Computed values

r²SCAN gives SrTeO4 in P2/c (remark: without LO-TO splitting) a top zone-centre optical mode of 803 cm-1.

GGA-PBEsol predicts that orthorhombic BeZn4SeTe4 in #44 ((001) biaxial strain, ε = +1.5%) (remark: without LO-TO splitting) has a top zone-centre optical mode of 443 cm-1.

PET-OMAD-S (machine-learned potential) predicts that In3AsSb2 in P3m1 (remark: without LO-TO splitting) has a top zone-centre optical mode of 202 cm-1.

r²SCAN gives MgZn3S2Te2 in C2 (+1.6% uniaxial strain along [100]) (remark: without LO-TO splitting) a top zone-centre optical mode of 348 cm-1.

MACE-MPA-0 (machine-learned potential) predicts that tetragonal In4SbPBi2 in #82 (remark: without LO-TO splitting) has a top zone-centre optical mode of 271 cm-1.

PET-OMAD-S (machine-learned potential) predicts that ZrAgGa2 in P4/mmm (at 6 GPa) (remark: without LO-TO splitting) has a top zone-centre optical mode of 238 cm-1.

MACE-MPA-0 (machine-learned potential) predicts that orthorhombic SrBiAgSe3 in #63 (remark: without LO-TO splitting) has a top zone-centre optical mode of 154 cm-1.

N12 predicts that trigonal In3Al3NP5 in #156 (pressure: 4.5 GPa) (remark: without LO-TO splitting) has a top zone-centre optical mode of 545 cm-1.

GGA-PBEsol gives monoclinic Sn2Zn2Se3Te in #8 (remark: without LO-TO splitting) a top zone-centre optical mode of 212 cm-1.

HSE gives tetragonal K2HgSnSe4 in #121 (remark: without LO-TO splitting) a top zone-centre optical mode of 244 cm-1.

SG4 predicts that orthorhombic ordered Cd0.5Mg0.5Se in #26 (remark: without LO-TO splitting) has a top zone-centre optical mode of 285 cm-1.

MACE-MPA-0 (machine-learned potential) predicts that NiAg2In in I4/mmm (remark: without LO-TO splitting) has a top zone-centre optical mode of 161 cm-1.

HSE predicts that anti-CdI2-type Ti2O (remark: without LO-TO splitting) has a top zone-centre optical mode of 505 cm-1.

r²SCAN gives orthorhombic Ag5Pt in #47 (remark: without LO-TO splitting) a top zone-centre optical mode of 170 cm-1.

PBEsol+SOC predicts that monoclinic Pb4P2IBr in #10 (with the lattice vectors of Ba4P2IBr) (remark: without LO-TO splitting) has a top zone-centre optical mode of 165 cm-1.

MACE-MPA-0 (machine-learned potential) predicts that orthorhombic LuScGe2 in #38 (remark: without LO-TO splitting) has a top zone-centre optical mode of 226 cm-1.

MACE-MPA-0 (machine-learned potential) predicts that BaCu2 in P6/mmm (remark: without LO-TO splitting) has a top zone-centre optical mode of 141 cm-1.

In experiments on unstrained GaSe (hexagonal layered (beta), P63/mmc), the highest zone-centre phonon is 306.4 cm⁻¹ (single crystal, Raman scattering). r2SCAN+D3(BJ) predicts that β-GaSe in #194 ((10-10) biaxial strain, ε = +2%) (remark: without LO-TO splitting) has a top zone-centre optical mode of 306 cm-1.

GGA-PBEsol gives cubic ScRh3C in #221 (remark: without LO-TO splitting) a top zone-centre optical mode of 452 cm-1.

HSE gives monoclinic RbKLiAs in #11 (remark: without LO-TO splitting) a top zone-centre optical mode of 482 cm-1.

GGA-PBEsol predicts that tetragonal Cd2SnSiP4 in #82 ((110) biaxial strain, ε = -1.2%) (remark: without LO-TO splitting) has a top zone-centre optical mode of 467 cm-1.

PET-OMAD-S (machine-learned potential) predicts that tetragonal Li2BeGeSe4 in #82 (remark: without LO-TO splitting) has a top zone-centre optical mode of 490 cm-1.

HSE gives tetragonal LuSbO4 in #88 (remark: without LO-TO splitting) a top zone-centre optical mode of 753 cm-1.

GGA-PBEsol predicts that tetragonal CsInTe2 in #119 (remark: without LO-TO splitting) has a top zone-centre optical mode of 180 cm-1.